InAl2GaAs2Sb2 (space group Cm, no. 8) by HSE06 → volume 27.2 Å³/atom
CrB-type TiB by r²SCAN → volume 10.6 Å³/atom; vs measured: TiB (Pnma): volume 10.67 Å³/atom (diffraction)
PbSnSTe (space group Pmm2, no. 25) by r²SCAN → volume 30.0 Å³/atom
Nb2Ru (space group Fmmm, no. 69) by vdW-DF3-opt2 → volume 16.4 Å³/atom